Computed values

| Crystal | Space group | System | Functional | Theoretical band gap [eV] | expt. |
|---|---|---|---|---|---|
| ZB GaAs | - | - | PBE+rVV10L | 0.2 | band gap 1.42 eV (sphalerite, 298 K) |
| Cs2PdI2F4 | C2/m | +2.4% biaxial strain parallel to (010) | HSE06@PBE | 1.5 | - |
| PtNi3 | Pmmm | +2.4% uniaxial strain along [010] | DFT (PBE) | 0.0 | - |
| cubic ZnS | - | +1.2% shear, axes [001] and [110] | PBE+D4 | 2.1 | unstrained ZnS (zincblende, F-43m): band gap 3.68 eV (300 K) |
| W2MoO9 | Cmmm | -3% biaxial strain parallel to (010) | DFT (PBEsol) | 0.3 | - |
| NbWMo2S8 | Pmm2 | -3% biaxial strain parallel to (010), zero out-of-plane strain | optB88-vdW | 0.0 | - |
| ordered Ga0.5Al0.5N | Cm | +2% biaxial strain parallel to (010), zero out-of-plane strain | HSE06@PBE | 3.7 | - |
| ordered Si0.5Ge0.5 | Imm2 | in the unit cell of SiSn | HSE06 hybrid DFT | 0.0 | Si0.5Ge0.5 (alloy, amorphous): optical gap 1.43 eV (film, hydrogenated a-Si,Ge:H, about 50 at.% Ge, magnetron sputtered, Tauc plot) |
| PbSnO2 | P4mm | - | SCAN | 0.8 | - |
| MoSe2 | - | atomically thin sheet | HSE06 hybrid DFT | 2.1 | - |
| orthorhombic ZnSiN2 | - | - | HSE06@PBE | 4.9 | - |
| NiAu | P4/mmm | (001)-layered antiferromagnetic order | r²SCAN+rVV10 | 0.0 | - |
| IrCoNi2Si8 | P2/m | - | DFT (PBEsol) | 0.0 | - |
| ThHf2O6 | C2/c | in the unit cell of ThTi2O6 | HSE06 hybrid DFT | 6.3 | - |
| Na2MoO4 | Fd-3m | +0.75% biaxial strain parallel to (111) | PBE0@PBE | 6.9 | unstrained Na2MoO4 (Fd-3m): optical gap 4.57 eV (absorption edge from [F(R)hv]^2 plot, UV-Vis diffuse reflectance) |
| ScNbO4 | P-4m2 | - | HSE03 | 3.1 | ScNbO4 (monoclinic wolframite-type, P2/c): band gap 4.8 eV (powder, UV-vis diffuse reflectance) |